formula  space group  system  functional  remark  result  lab value
Si3GeC6  Cm  +1.5% biaxial strain in the (100) plane  LDA  -  calculated smallest direct gap 1.030 eV  -
B2 NiAl  Pm-3m  -  HSE  -  density of states within about 0.2 eV of the Fermi level 0.300 states/eV per atom; mean Fermi velocity 9.603 10⁵ m/s  -
monoclinic PtTeO3  No. 11  -  rVV10  -  bulk modulus 44 GPa  -
orthorhombic CaLaRuCu  No. 38  -  MACE-MPA-0 (machine-learned potential)  -  shear modulus (Hill average) 13.68 GPa; Young's modulus (Hill average) 37.60 GPa; Poisson's ratio (Hill average) 0.375; longitudinal speed of sound in a polycrystal 3.343 km/s; transverse speed of sound in a polycrystal 1.496 km/s; elastic Debye temperature 175.8 K  -
Ag3Zn  Pm-3m  -  GGA-PBEsol  -  density of states within about 0.2 eV of the Fermi level 0.267 states/eV per atom; mean Fermi velocity 11.74 10⁵ m/s; Drude plasma energy (mean over directions) 8.352 eV; resistivity times mean free path, ρλ (mean over directions) 8.892 10⁻¹⁶ Ω m²  -
LaTi2TaO8  I-4m2  -  r²SCAN  -  lowest optical phonon at the zone centre (negative if imaginary) 92.90 cm⁻¹; mean lattice thermal conductivity at 300 K 2.776 W/(m K); lattice thermal conductivity along the c axis at 300 K 2.906 W/(m K); mean lattice thermal conductivity at 300 K with a single isotope of each element 2.777 W/(m K)  -
NbV4Ge  Cmmm  -  BLYP  doubtful: it includes the strain energy of another functional's geometry  energy of formation -0.03 eV/atom  -
orthorhombic SrSc2O4  No. 40  under biaxial strain of -0.5% in the (010) plane  r²SCAN  -  lattice constant a 8.708 Å; lattice constant b 9.521 Å; lattice constant c 5.711 Å; density 3.389 g/cm³; mean distance to the nearest neighbour 2.033 Å; shortest distance from Sr to its first shell of neighbours 2.435 Å  unstrained SrSc2O4 (Pnma): density = 4.59 g/cm³
orthorhombic Mg4BeSe2Te3  No. 44  -  GGA-PBEsol  without LO-TO splitting  top optical phonon 449 cm-1  -
monoclinic CsK4H5  No. 12  -  r²SCAN  -  mean distance from K to its 6 nearest neighbours 2.872 Å  -
MnSn4  Im-3m  -  GGA-PBEsol  -  elastic constant C44 26.36 GPa; largest spin moment on one atom 3.122 μB; Poisson's ratio (Hill average) 0.277; longitudinal speed of sound in a polycrystal 3.657 km/s; transverse speed of sound in a polycrystal 2.032 km/s; elastic Debye temperature 231.9 K  -
orthorhombic HgZnS2  No. 33  under biaxial strain of -1% in the (001) plane  r²SCAN  -  calculated smallest direct gap 1.063 eV  -
monoclinic BaAg2TiF8  No. 10  at a pressure of 4 GPa  HSE  -  calculated band gap 3.47 eV  -
α-Mg2C3  -  under biaxial strain of -1.2% in the (001) plane  r²SCAN  -  calculated smallest direct gap 3.163 eV  -
inverse Heusler Mn2RuSn  F-43m  on the lattice of Mn2FeSn  GGA-PBEsol  doubtful; without LO-TO splitting  top optical phonon 278 cm-1  -
trigonal GeGaAsTe  No. 156  -  r²SCAN+D3(BJ)  -  density 5.348 g/cm³; mean distance to the nearest neighbour 2.492 Å; lattice constant a 3.931 Å; lattice constant c 8.002 Å; mean distance from the Te site to its 3 nearest neighbours 2.617 Å  -
rhombohedral Ta2GaC  No. 166  -  r²SCAN  -  phonon-limited resistivity at 300 K 32.1 μΩ cm  -
BaTiF6  R-3m  -  B3LYP  -  calculated smallest direct gap 6.944 eV  -
wurtzite ZnSe  -  at a pressure of 1 GPa  GGA-PBEsol  -  volume 22.1 Å³/atom  ZnSe (P63mc) at ambient pressure: volume = 22.39 Å³/atom (diffraction)
orthorhombic Ga4S4TeSe  No. 44  -  GGA-PBEsol  -  transverse speed of sound in a polycrystal 2.197 km/s; elastic Debye temperature 248.2 K  -
4Hb-TaS2  -  under biaxial strain of -2.25% in the (11-20) plane  r²SCAN+D3(BJ)  -  volume 18.5 Å³/atom  unstrained TaS2 (Fmm2): volume = 35.06 Å³/atom (diffraction)
Ti3Pd5  P4/mmm  +3% biaxial strain in the (001) plane  MEAM (force field)  without LO-TO splitting  top optical phonon 273 cm-1  -
monoclinic N2S3O2  No. 15  -  HSE06+D3(BJ)  -  calculated band gap 2.33 eV  -
hexagonal Hf2GeN  No. 194  ε_biax = +2.4% in the (0001) plane, all other strains zero  LAK  -  density of states within about 0.2 eV of the Fermi level 0.360 states/eV per atom; energy relative to the unstrained cell 19.39 meV/atom; mean in-plane stress, positive in tension 7.897 GPa  -
hexagonal CsNaSe  No. 187  -  r²SCAN  -  energy of formation -1.23 eV/atom  -
LaMn2Si2  I4/mmm  -  HSE  doubtful  lowest optical phonon at the zone centre (negative if imaginary) 137.3 cm⁻¹  -
AgNCO  Cmcm  -  PBEsol+D3(BJ)  doubtful: it relaxed to a cell whose proportions differ from the given one's by over 8%  lowest optical phonon at the zone centre (negative if imaginary) 26.35 cm⁻¹  -
orthorhombic HfTi2SiO8  No. 44  -  GGA-PBEsol  -  volume 10.2 Å³/atom  -
orthorhombic Ta2WMo3  No. 38  -  LAK  doubtful: it includes the strain energy of another functional's geometry  energy of formation -0.05 eV/atom  -
triclinic CuPbAsO4  No. 2  under biaxial strain of +1.5% in the (001) plane  GGA-PBEsol  -  lowest optical phonon at the zone centre (negative if imaginary) 45.62 cm⁻¹; mean electronic relative permittivity 4.763; long-wavelength refractive index (mean over directions) 2.182  -
rhombohedral PtNi3  No. 166  -  HSE12s  doubtful: the cell isn't fully relaxed  calculated band gap 0.00 eV  -
rhombohedral LaPt4Al3  No. 166  under biaxial strain of +2.25% in the (11-20) plane  HSE  -  volume 18.1 Å³/atom  -